Calculated properties

DFT (PBE) predicts that D022 Al3Ta has a heat of formation of -0.32 eV atom⁻¹. In experiments on it, the formation enthalpy is -26.1 kcal/mol (298 K). SCAN predicts that TaTiCSi (R3m) (remark: doubtful: it includes the strain energy of another functional's geometry) has a heat of formation of -0.59 eV atom⁻¹. DFT-LDA predicts that VSc3KP4 (P-43m) has a heat of formation of -0.71 eV atom⁻¹. revTPSS gives PbSnSi (Cm) (remark: doubtful: it includes the strain energy of another functional's geometry) a heat of formation of 0.30 eV atom⁻¹. PET-MAD-S 1.6 (machine-learned potential) gives Mo2S3Te (P3m1) (remark: doubtful: it includes the strain energy of another functional's geometry) a heat of formation of -0.78 eV atom⁻¹. MACE-MPA-0 (machine-learned potential) gives Zn3CdTe4 (Pm) a heat of formation of -0.49 eV atom⁻¹. DFT (PBE) gives SnCdSe2 (R-3m) a heat of formation of -0.45 eV atom⁻¹. AM05 gives WO3 (P4/nmm) a heat of formation of -2.22 eV atom⁻¹. In experiments on WO3 (P21/c), the formation enthalpy is -842.9 kJ/mol. DFT (PBE) predicts that ZrSSe (Imma) has a heat of formation of -1.44 eV atom⁻¹. DFT (PBEsol) gives ZnCdCa2O4 (Pmm2) a heat of formation of -2.10 eV atom⁻¹. DFT (PBEsol) gives GaAlIn2O6 (R3) a heat of formation of -2.05 eV atom⁻¹. DFT (PBEsol) predicts that SiGe (P63/mmc) has a heat of formation of 0.26 eV atom⁻¹. DFT (PBEsol) predicts that AlFeLa2O6 (Fm-3m) has a heat of formation of -2.89 eV atom⁻¹. TPSS predicts that NbTaAg2O6 (R-3) (remark: doubtful: it includes the strain energy of another functional's geometry) has a heat of formation of -1.86 eV atom⁻¹. MACE-MPA-0 (machine-learned potential) predicts that Co3RhFe4 (P4/mmm) has a heat of formation of -0.04 eV atom⁻¹. DFT (PBE) gives CrVTaC (P-3m1) (remark: doubtful: it includes the strain energy of another functional's geometry) a heat of formation of -0.10 eV atom⁻¹.